Calculated properties

- Ti5Si3 [P63/mcm], dissolved Au, rich limits set by the pure elements or spontaneous vacancies, ignoring other compounds: PBEsol on r2SCAN geometries (remark: not checked against measurements) equilibrium activation energy of diffusion as an interstitial, from its most stable site (Ti-rich) 2.33 eV, equilibrium activation energy of diffusion as an interstitial, from its most stable site (Si-rich) 1.88 eV
- dissociation of adsorbed I2 into 2 I adatoms on the Si-terminated TaSi2(10-12) surface: r2SCAN+rVV10//rev-vdW-DF2 (remark: not checked against measurements; the surface itself rearranges) reaction energy (each species adsorbed separately) -2.81 eV
- short-circuited RuO2(101)/wz-ZnO(0001)/RuO2(101) heterostructure with each electrode terminated by its O plane, 8 cation planes thick, rutile RuO2 strained to fit the film, abrupt single-domain model, at the interface that the polarization points toward: r2SCAN+rVV10 (remark: not checked against measurements) areal density of contacts from the film's Zn to the electrode's O 11.1 per nm², shortest length of contacts from the film's Zn to the electrode's O 1.95 Å, mean length of contacts from the film's Zn to the electrode's O 2.06 Å, areal density of contacts from the film's Zn to the electrode's Ru 11.1 per nm², shortest length of contacts from the film's Zn to the electrode's Ru 2.78 Å, mean length of contacts from the film's Zn to the electrode's Ru 3.01 Å
- quartz (silica) [P3_221], point defect Ag_i, charge state +1: r2SCAN (remark: such values missed their lab check) initial-state O 1s binding-energy shift from the perfect crystal (mean over 2 atoms 2.2 Å from the defect's centre) 1.69 eV, initial-state O 1s binding-energy shift from the perfect crystal (one atom 2.5 Å from the defect's centre) 1.37 eV, initial-state O 1s binding-energy shift from the perfect crystal (mean over 2 atoms 2.6 Å from the defect's centre, the lower in value of 2 sorts there) 1.23 eV, initial-state O 1s binding-energy shift from the perfect crystal (one atom 2.6 Å from the defect's centre, the higher in value of 2 sorts there) 1.35 eV, initial-state O 1s binding-energy shift from the perfect crystal (one atom 3.2 Å from the defect's centre) 0.89 eV, initial-state O 1s binding-energy shift from the perfect crystal (one atom 3.3 Å from the defect's centre) 0.88 eV
- one Co atom on free-standing monolayer 1H-WS2 with one S vacancy in the upper face, where it lands from above, in a periodic sheet of 80 atoms: HSE06+rVV10 on r2SCAN+rVV10 geometries highest filled level relative to the vacuum (on the atom's side) -5.78 eV, lowest empty level relative to the vacuum (on the atom's side) -4.11 eV
- the gas-phase dissociative electron attachment e⁻ + HCHO → HCO + H⁻: ωB97M-V//ωB97X-D3(BJ) (remark: not checked against measurements) thermochemical threshold energy at 0 K 2.95 eV
- Ta5As4 [I4/m], at the r2SCAN equilibrium geometry: r2SCAN ballistic conductance per area (across the (001) plane) 0.325 ×10¹⁵ S/m², ballistic conductance per area (across the (100) plane) 0.201 ×10¹⁵ S/m², ballistic conductance per area (across the (110) plane) 0.197 ×10¹⁵ S/m², ballistic conductance per area (across the (101) plane) 0.314 ×10¹⁵ S/m², ballistic conductance per area (across the (111) plane) 0.304 ×10¹⁵ S/m²
- substitutional nitrogen impurity (N_O) in amorphous In-Ga-Zn-O of composition In:Ga:Zn = 3:1:1, at an O site with original In–O bond lengths of 2.06, 2.06 and 2.17 Å, EF at the CBM, referenced to ½N2 and ½O2: HSE06 (relaxed in HSE06) (remark: a learned potential made the glass; not checked against measurements, and a related check on crystals missed; one site in one model) formation energy (charge +1) 4.86 eV, formation energy (charge 0) 4.26 eV, formation energy (charge -1) 3.77 eV
- SiF4* dissociation to SiF3* + F* at the (0001) surface of ruthenium: rev-vdW-DF2 (remark: not checked against measurements) reaction energy (each species adsorbed separately) 0.02 eV
- pristine p(2×2)-reconstructed Si(100) with buckled dimers, C atom (in C3H9OSi; bonded to 3 H and Si; one of 3 alike) of reacted SiMe3(OMe) (split into C3H9OSi (on Si) and CH3 (on Si)), coverage 0.85 × 10¹⁴ cm⁻²: r2SCAN+rVV10 (remark: other products may be lower) bond length C-H 1.09 Å, bond length C-Si 1.86 Å, height above the adsorbate-free surface's top heavy atom 2.3 Å
- layered hexagonal phase of GaN with a gadolinium cation fraction of 8.33%, constrained to stay flat, epitaxially strained to the (0001) plane of the wurtzite phase at -3% biaxial strain, single Ga44Gd4N48 SQS: r2SCAN (remark: not checked against measurements) lattice constant a 3.145 Å, lattice constant c 6.129 Å
- gaseous SnMe, name: methyltin: ωB97M-V//ωB97X-D3(BJ) (remark: not checked against measurements) vertical ionization energy 6.75 eV, adiabatic ionization energy 6.73 eV, vertical electron affinity 0.78 eV, adiabatic electron affinity 0.82 eV, anion vertical detachment energy 0.85 eV
- single Ru atom adsorbed on the Cu(100) surface at a biaxial tensile strain of 1.5%: transition-state theory on RPBE with r2SCAN+rVV10's prefactor (remark: not checked against measurements) rate per path of hopping in the easiest direction (25 °C) 0.11 s⁻¹, rate per path of hopping in the easiest direction (100 °C) 58 s⁻¹, rate per path of hopping in the easiest direction (250 °C) 73000 s⁻¹, rate per path of hopping in the easiest direction (400 °C) 3.8e+06 s⁻¹
- monoclinic HfO2 (P21/c), coherent with the (101) plane of the polar phase at +1% biaxial strain, in its own most stable orientation: r2SCAN (remark: not checked against measurements; the monoclinic phase is strongly distorted) mean optical permittivity 4.47
- reaction Mo((CH3)3CN)2(N(CH3)2)(NH2)* → Mo((CH3)3CN)2(HN(CH3)2)(NH)* on Mo/N-terminated β-Mo2N(001): optB88-vdW//rev-vdW-DF2 (remark: the same calculation in rev-vdW-DF2 missed its lab check) activation barrier from the adsorbed reactant 2.06 eV
- free-standing (011) slab of monoclinic (P21/c) ZrO2 with 8 cation layers, 3 O adsorbed as peroxide per 38 Å² cell on each surface: r2SCAN+rVV10 (remark: not checked against measurements) change from the bulk in the spacing between cation layers 1 and 2 (counted from the surface, mean of both faces) -3.1 %, change from the bulk in the spacing between cation layers 2 and 3 (counted from the surface, mean of both faces) -0.3 %, change from the bulk in the spacing between cation layers 3 and 4 (counted from the surface, mean of both faces) 2.6 %, change from the bulk in the spacing between cation layers 4 and 5 (counted from the surface, mean of both faces) -0.5 %
- free-standing Hf0.5Zr0.5O2 slab (parent phase: polar orthorhombic Pca21, orientation: (111), cation layers: 5), P along c, Hf and Zr ordered on alternate planes, 4 NH substituted for as many O per 45 Å² on each face: PBEsol on r2SCAN+rVV10 geometries (remark: not checked against measurements; includes the effect of the field from its faces' net charge) excess energy per surface area (mean of both faces, relative to the crystal and free NH3 and H2O at 0 K) 2.842 J/m², energy relative to the bulk monoclinic (P21/c) phase and free NH3 and H2O at 0 K 860.3 meV per cation, energy change from the bare film (per O replaced by NH, taking up NH3 and giving off H2O, negative if favorable) 1.056 eV
- Ir(CH2CHCH2)(CO)3* + H* → Ir(CO)3* + CH3CHCH2* on the Si-terminated IrSi(011) surface (b < a < c): RPBE//rev-vdW-DF2 (remark: a much lower path may exist; DFT didn't follow the whole path) activation barrier from the separately adsorbed reactants 1.61 eV
- rhodium metal [Fm-3m], tensile axis [100], superimposed isotropic tension held at 2 GPa, remaining stresses relaxed, with the hydrostatically expanded crystal as the stress and strain reference: r2SCAN (remark: run without spin, though a magnetic state lies lower at the highest stress) volume change (at 1% tensile strain) 0.4 %, volume change (at 2.5% tensile strain) 1.1 %, volume change (at 5% tensile strain) 2.2 %, volume change (at 7.5% tensile strain) 3.4 %, volume change (at 10% tensile strain) 4.7 %
- TiI3* → TiI2* + I* on C49 TiSi2(021) (Si-terminated, a < c < b setting): RPBE//rev-vdW-DF2 (remark: this method puts whole depositions too far uphill) reaction energy (each species adsorbed separately) -0.57 eV
- surface-bound Al(N(CH3)2)2Cl on Al3Ta(110) with aluminum termination: RPBE//rev-vdW-DF2 (remark: the same calculation in rev-vdW-DF2 missed its lab check on binding energies) harmonic free energy of adsorption at 10 Pa (200 °C) 0.03 eV, harmonic free energy of adsorption at 10 Pa (300 °C) 0.36 eV, harmonic free energy of adsorption at 10 Pa (400 °C) 0.67 eV
- extra O atom at an interstitial site near the amorphous Al2O3/amorphous InGa3Zn2O8 interface, site in a-InGa3Zn2O8 at 1.6 Å from interface no. 2, bound to 1 O in the +2 state and to 2 Ga plus 1 Zn in the -2 state: r2SCAN (remark: one site in one model; shallow levels aren't counted; includes a wider rearrangement of the stack) stable charge with the Fermi level at the VBM of amorphous InGa3Zn2O8 2 e, stable charge with the Fermi level at the CBM of amorphous InGa3Zn2O8 -2 e
- rutile TiO2 with 2 Ga_Ti and 1 V_O per 8-f.u. cell, most stable configuration found, (110)-oriented film coherently strained on SnO2, P1 symmetry, axes of the ideal rutile cell with a ≤ b, monodomain, 0 K, fixed strain: r2SCAN+rVV10 with PBEsol's Born charges and ε∞ (remark: this method missed its lab check; for one orientation of the dopants; the cell is polar, so this may be a frozen ferroelectric's response; undoped rutile TiO2 comes out much too soft) permittivity between fields of ±1 MV/cm (normal to the film) 33.5, polarization induced by 1 MV/cm (normal to the film, in the stiffer sense) 2.87 μC/cm², energy density stored at 1 MV/cm (normal to the film, in the stiffer sense) 1.43 J/cm³
- gallium nitride [P6_3mc], N-site S at an IDB* on the (10-10) plane, charge state +1: r2SCAN Bader charge of S (on the site nearest the fault plane) -1.08 e, distance from S to its nearest atom (on the site nearest the fault plane) 2.225 Å, Bader charge of S (far from the fault) -1.06 e, distance from S to its nearest atom (far from the fault) 2.246 Å
- gas-phase dissociative electron attachment e⁻ + TiEtCl → TiCl⁻ + C2H5: ωB97M-V//ωB97X-D3(BJ) (remark: not checked against measurements) thermochemical threshold energy at 0 K 1.38 eV
- 3C-gallium phosphide, point defect F_P, uncharged, F shifted off its lattice site, akin to an interstitial next to a vacancy, 1E20 defects per cm³: r2SCAN + T-matrix and Boltzmann transport (remark: this method missed its lab check) mean phonon-defect scattering rate from the force-constant change alone (0.5 THz) 0.041 ns⁻¹, mean phonon-defect scattering rate from the force-constant change alone (1 THz) 0.81 ns⁻¹, mean phonon-defect scattering rate from the force-constant change alone (1.5 THz) 6.8 ns⁻¹, mean phonon-defect scattering rate from the force-constant change alone (2 THz) 68 ns⁻¹, mean phonon-defect scattering rate from the force-constant change alone (3 THz) 74 ns⁻¹
- zirconium carbide [Fm-3m]: r2SCAN lattice constant a 4.712 Å, energy of formation (against diamond) -1.06 eV per atom [experiment: a = 4.696 Å (polycrystal, 97.3% dense, XRD with Si internal standard)]
- W in place of one Ni atom 3.3 Å below the Ni/Si-terminated NiSi(010) surface, axes b < a < c: RPBE on rescaled rev-vdW-DF2 geometries (remark: the same calculation in rev-vdW-DF2 missed its lab check on pure metals) substitution energy (W taken from solid W, Ni returned to ferromagnetic solid Ni) 1.92 eV, segregation energy (from the like site 5.0 Å deep, negative if this site is favored) -0.14 eV
- unimolecular gas-phase decomposition of Ru(CO)(NH3) to Ru(CO) + NH3: B2GP-PLYP-D3(BJ)//ωB97X-D3(BJ) (remark: not checked against measurements) bond dissociation energy at 0 K 1.28 eV
- Cu at the Σ11 (113)[1-10] symmetric tilt grain boundary of fcc Al, solute concentration at the boundary of 1 atom/0.93 nm²: r2SCAN (remark: only its sign was checked against measurements) Rice-Wang change in the work of separation per solute atom (negative if embrittling) (solute at its most stable site on either fracture surface) 0.03 eV, change in the work of separation per area (solute at its most stable site on either fracture surface) 0.01 J/m²
- HfAl [Cmcm], interstitial Cl: r2SCAN (remark: not checked against measurements) formation energy relative to that of Cl's most stable site (extreme Hf-rich limit, where a native defect costs no energy) 1.54 eV, formation energy relative to that of Cl's most stable site (extreme Al-rich limit, where a native defect costs no energy) 0.21 eV, formation energy relative to that of Cl's most stable site (chemical potentials midway between their two extremes) 0.87 eV
- reaction Co(iPr-dad)* → Co* + iPr-dad* on Al/Co-terminated CoAl(110), iPr-dad: 1,4-diisopropyl-1,4-diazabutadiene: RPBE//rev-vdW-DF2 (remark: the program warned about an electronic state; DFT didn't follow the whole path) activation barrier from the adsorbed reactant 0.85 eV